formula & symmetry & experiment & method & remark & smallest direct quasiparticle gap from G0W0 on top of HSE06 [eV] & Eg^dir − Eg (HSE06+G0W0) [eV] \\
\hline
Ho2O2Se & #139 & - & G0W0@HSE06 & 4f levels left out & 4.27 & 0.49 \\
InGeSe3 & #148 & - & G0W0@HSE06 & - & 2.13 & 0.38 \\
ordered ZnSe0.8S0.2 & #82 & ZnSe0.8S0.2 (P63mc): band gap = 2.84 eV (nanostructure, UV-vis absorption edge) & G0W0@HSE06 & - & 3.15 & 0.00 \\
Sn5S6 & C2/m & - & G0W0@HSE06 & - & 1.29 & 0.22 \\
ZnInPSe & #160 & - & G0W0@HSE06 & - & 2.07 & 0.00 \\
ordered MgSe0.5S0.5 & #115 & - & G0W0@HSE06 & - & 5.05 & 0.00 \\
InAlSb2 & P-4m2 & - & G0W0@HSE06 & - & 1.49 & 0.00 \\
CsBa2Ga2F11 & #139 & - & G0W0@HSE06 & - & 11.51 & 0.10 \\